DFT results

Q: What does BLYP give for a (1 1 0)-oriented surface of MgV₂Ir₃ (P4/mmm) (thickness t = 9.9 Å) (remark: doubtful: it includes the strain energy of another functional's geometry)?
A: The surface energy per unit area is 1.88 J/m².

Task: estimate the HSEsol result for La₄In₃ (R3̄).
Answer: N(E) within ~0.4 eV of E_F 0.778 states/eV per atom

Q: What does HSE give for a neutral Si monovacancy (VSi) (site 3 of 5) in GeSi₅ (P6₃mc) (48-atom supercell) (remark: doubtful: the cell, or its vacuum, may be too small for this result)?
A: The calculated largest eigenvalue gap in the neighborhood of the Fermi level is 0.791 eV and the calculated gap between the highest occupied and lowest unoccupied levels is 0.791 eV.

Task: estimate the WC result for HfCo₂ (Fd3̄m).
Answer: N(E) within ~0.4 eV of E_F 1.312 states/eV per atom

Q: What does HSE give for Se substituting for O (site 3 of 3) in Lu2Si2O7 (C2/m) (1 in 28)?
A: The calculated largest eigenvalue gap in the neighborhood of the Fermi level is 5.048 eV and the calculated gap between the highest occupied and lowest unoccupied levels is 5.048 eV.
As measured, undoped Lu2Si2O7 (C2/m) has an optical gap of 7.15 eV (10 K, exciton peak in synchrotron VUV luminescence excitation).

Q: What does r²SCAN give for the (001) surface of Ti5Ru6Al (Immm) (12.9 Å film)?
A: The mean nearest-neighbor separation is 2.573 angstrom, the vertical distance between the film's topmost and bottommost nuclei is 10.81 angstrom and the smallest interatomic separation is 2.514 angstrom.

Q: What does rMS-RPBEl give for a neutral Ir monovacancy (VIr) (next to 8 Co and 4 Ni) in Ir₂RhCo₄Ni (P4/mmm) (32-atom supercell)?
A: The N(E) within ~0.4 eV of E_F is 1.145 states/eV per atom, the spin polarization ratio near the Fermi energy is -22.10 %, the net μ_spin per cell is 42.07 μ_B and the largest local magnetic moment (spin contribution) is 2.077 μ_B.

Task: estimate the HSE result for a (1 0 0)-oriented surface of MgC₂ (P4₂/mnm) (thickness t = 7.8 Å).
Answer: surface energy per unit area 1.11 J/m²

Q: What does HSE12s give for Ir₂NiO₆ (P4₂/mnm)?
A: The magnetization M is 0.22 Bohr magnetons per atom.

Task: estimate the GGA-PBEsol result for a neutral Cl monovacancy (VCl) in Fr₂SiCl₆ (Fm3̄m) (vs. pure elements, 36 atoms/cell).
Answer: E_form 2.83 eV

Task: estimate the EV93 result for a Zn-on-Al substitution (ZnAl) in W₂MoAl (P4₂/mmc) (1/8 substitution).
Answer: N(E) within ~0.4 eV of E_F 0.387 states/eV per atom

Task: estimate the rev-vdW-DF2 result for the (100) surface of LaPtGe3 (P2/m) (17.0 Å film).
Answer: vacuum work function 3.94 eV

Q: What does PBEsol0 give for Ag₂HgBr₄ (I4̄)?
A: The C44 is 5.85 GPa, the Γ-point frequency of the computational cell's topmost phonon branch is 164.9 cm^-1, the Poisson's ratio (Voigt–Reuss–Hill average) is 0.346, the longitudinal wave speed c_L in a polycrystal is 1.768 km s⁻¹, the polycrystalline transverse sound velocity is 0.858 km s⁻¹ and the θ_D from elastic constants is 91.58 K.

Task: estimate the r2SCAN+SOC result for a (1 1 0)-oriented surface of TiRhCu (I4mm) (thickness t = 6.7 Å) (remark: doubtful: it includes the strain energy of another functional's geometry).
Answer: surface energy per unit area 1.94 J/m²

Q: What does rev-vdW-DF2 give for a two-dimensional (2D) nanosheet of beta-InSe (1-layer)?
A: The hole effective mass m_h* harmonically averaged over directions is 3.786 m0.

Task: estimate the r2SCAN+D3(BJ) result for Hf2PtS6 (P-3m1).
Answer: lattice parameter a 3.597 angstrom and c-axis length 16.96 angstrom

Q: What does GGA-PBEsol give for a (0 1 0)-oriented surface of Ru₃NiAl₆ (Amm2) (thickness t = 4.3 Å) (remark: doubtful)?
A: The N(E) within ~0.2 eV of E_F is 0.740 states/eV per atom.

Q: What does r2SCAN+D3(BJ) give for a two-dimensional (2D) nanosheet of BiScTe₃ (R3m) (2 ML) (remark: doubtful)?
A: The cleavage energy is 0.40 J/m².

Task: estimate the HSE result for the (0001) surface of PtAg (P-3m1) (9.5 Å film).
Answer: vacuum work function 4.60 eV

Task: estimate the GGA-PBEsol result for the (110) surface of Sc2HfCu (P4/mmm) (6.7 Å film).
Answer: vacuum work function 3.42 eV

Q: What does HSE give for a Ta-on-Nb substitution (TaNb) (site 2 of 2) in Nb₂MoSe₄Te₂ (P3m1) (12.5% Ta-doped) (remark: doubtful: the cells may differ in a second way, such as a distortion that only some of them made, so their differences needn't come from the stated change)?
A: The net μ_spin per cell is 4.443 μ_B and the largest local magnetic moment (spin contribution) is 0.731 μ_B.

Task: estimate the TM result for a neutral Ga monovacancy (VGa) (site 1 of 6) in InGa₆AlSb₈ (P1) (vs. pure elements, 32 atoms/cell) (remark: doubtful: it includes the strain energy of another functional's geometry).
Answer: E_form 1.86 eV

Q: What does HSE give for a (1 1 0)-oriented surface of InSn₂Se₄ (I4̄2d) (thickness t = 3.5 Å) (remark: doubtful: it includes the strain energy of another functional's geometry)?
A: The surface energy per unit area is 0.38 J/m².

Task: estimate the r²SCAN result for Ba₃Sr₃Ge₂O₂ (R3̄m).
Answer: ΔH_f -1.53 eV per atom